Ca3 In4 Ni4 in #217, wavelength: 633, thickness: 10 by r²SCAN => lowest plasma energy ħω_p over all polarisations 2.75 eV, R at 633 nm 50 %, plasmonic quality factor −ε1/ε2 at 633 nm 0.11, CIELAB L* 77, a* (CIE 1976 L*a*b*) -4, b* value 4
Be1 F1 H1 O1 in #146 by r2SCAN+rVV10 => density 2.00 g/cm³, formation energy ΔEcp relative to the most competing phases 33 meV per atom, cohesive energy per atom 4.96 eV/atom
Ge1 Pt5 Sn1 in #123 by GGA-PBEsol => Allen–Dynes logarithmic average frequency 8.8 meV, λep⟨(ħω)²⟩ 15 meV²
Al1 Ge1 P1 in #44 by HSE => magnetic moment per atom 0.0 μB per atom
ordered Na2.5Li2.5Sb in #164 by r²SCAN => heat of formation -0.4 eV/atom
LaZn4Ga in Cmmm by r²SCAN => magnetic moment per atom 0.0 μB per atom
Cl3 Cs1 Cu2 in #63 by r2SCAN+rVV10 => V/N 24 Å3/atom; vs experimental value: volume = 26.32 Å³/atom (diffraction)
rutile TaO2, temperature: 1600 by PET-MAD => mean CLTE, 300 K to 1600 K (MD, universal potential) 4.7 ppm/°C, max-to-min spread Δα of the unit-cell axial expansivities between 300 and 1600 K in MD simulations using a universal potential 27.0 ppm/°C